Calculated properties

GGA-PBEsol predicts that Ru9Rh in #187 (-1.2% (0001) biaxial strain) has a mean atomic volume of 13 Å^3/atom.
r²SCAN+D3(BJ) gives GaS in #187 a calculated minimum direct energy gap of 2.135 eV. Experiment gives GaS (phase not stated) a smallest direct gap of 3.05 eV (single crystal, 77 K).
GGA-PBE gives Ga3As2Sb in #119 a B0 of 56 GPa.
HSE06@PBE predicts that RbAlSiO4 in #173 (at the lattice parameters of KAlSiO4) has a calculated E_gap of 6.4 eV.
GGA-PBE predicts that Co2PtPd in #47 (ferromagnetic) has an electronic density of states near the Fermi level (within about 0.4 eV) of 1.232 states/eV per atom, a spin polarisation of the electronic states near the Fermi level of -67.87 % and a maximum atom-resolved spin moment of 1.912 μ_B.
HSE predicts that W2S3Se in P3m1 has a calculated E_gap of 1.4 eV.
HSE06@PBE predicts that KBiF4 in #166 has a calculated minimum direct energy gap of 6.160 eV.
PET-OMat-S (machine-learned potential) gives AuCuBi in #129 (remark: doubtful: it relaxed to a cell whose proportions differ from the given one's by over 8%; without LO-TO splitting) a top zone-centre optical mode of 146 cm-1.
GFN1-xTB (tight binding) predicts that In6AlP4As3 in #160 (under uniaxial strain of +1% in the [0001] direction) has an E(ε) − E(0) of 0.648 meV per atom and a tension-positive uniaxial stress of 0.791 GPa.
PW91 predicts that a 2D sheet of VSe2 has a net magnetization of 0.4 μB/atom.
GGA-PBEsol gives SrCaPCl in #123 a B0 of 44 GPa.
GGA-PBEsol gives PdRuGe in #194 a density of 11.02 g/cm^3, a mean NN distance of 2.536 Å, a lattice constant a of 4.223 Å, a lattice constant c of 5.464 Å and a mean Ru-site bond distance (CN = 14) of 2.786 Å.
r²SCAN predicts that Hf2WMoN4 in #12 (under 1.5 GPa pressure) has a largest Hf–ligand distance in the first coordination shell of 2.258 Å and a change in cell volume of -0.481 %.
SevenNet-0 (machine-learned potential) predicts that LaLuAl2O6 in #121 has a lowest zone-centre optic mode frequency (negative when imaginary) of -138.4 cm-1.
GGA-PBE predicts that YTaO4 in #115 (remark: doubtful) has a me* of 0.70 m0.
WC predicts that MgCd in Pmma has an electronic density of states near the Fermi level (within about 0.4 eV) of 0.298 states/eV per atom.
GGA-PBEsol predicts that MnNiF4 in #65 (under uniaxial strain of -2.4% in the [100] direction) has a mean atomic volume of 12 Å^3/atom.
r²SCAN predicts that AuCu3-type YSn3 in #221 has a lowest zone-centre optic mode frequency (negative when imaginary) of 62.68 cm-1.
GGA-PBEsol gives SnSiO4 in #216 a calculated E_gap of 2.9 eV.
PBE+D3(BJ) predicts that WMoS4 in #8 (-3.6% (100) biaxial strain) has a calculated minimum direct energy gap of 1.328 eV. In experiments on unstrained WMoS4 (alloy, P63/mmc), the smallest direct gap is 1.92 eV (80 K, reflectance).
GGA-PBEsol predicts that YbH2 in Pnma (+2% uniaxial strain along [100], other dimensions held) has a lowest zone-centre optic mode frequency (negative when imaginary) of 70.94 cm-1 and an ε∞ (isotropic average) of 4.754.
PBE+D3 predicts that Al3P2As in #156 has a c13 of 39.60 GPa, a c33 of 159.7 GPa and a c44 of 40.20 GPa.
GGA-PBEsol predicts that CoNiO2 in P2/m has a net magnetization of 0.0 μB/atom.
DFT-LDA gives GeGa2Sb2Te7 in #156 an electronic density of states near the Fermi level (within about 0.4 eV) of 0.374 states/eV per atom.